Computed values

[r2SCAN meta-GGA] β-Sn in I41/amd, -3.6% uniaxial strain along [100], other dimensions held (remark: without LO-TO splitting): top zone-centre optical mode = 141 1/cm; vs experiment: unstrained Sn (beta-Sn, body-centred tetragonal, I41/amd): highest zone-centre phonon = 125.1 cm⁻¹ (300 K, Raman scattering)
[HSE06+D3(BJ)] monoclinic PtSn2NbS8 in #10: D(E) averaged from about 0.4 eV below to about 0.4 eV above E_F = 0.214 states/eV per atom
[GGA-PBEsol] Pt2PdAu3 in P-3m1: formation enthalpy = -0.02 eV per atom
[GGA-PBEsol] Zn4OTe3 in P-43m, -1.5% biaxial strain in the (001) plane: mean atomic volume = 22.7 A^3/atom